Simulation summary

Crystal; Symmetry; Case; Functional; Calculated band gap [eV]; expt.
Ba₂Pt₂In(100) surface; C2/c, No. 15; 10.1-Å-thick slab; r2SCAN+D3(BJ)-ATM; 0.00; -
La₂Cu₂O₅(100) surface; C2/m, No. 12; 12.2-Å-thick slab; OFR2; 0.00; -
hexagonal ScRuSi(101̄0) surface; -; 5.9-Å-thick slab; HISS+SOC; 0.00; bulk ScRuSi (Pnma): band gap 0 eV (a metal, no gap)
KLi₂Sb; Pmmn, No. 59; -; hybrid DFT (HSE06); 1.47; -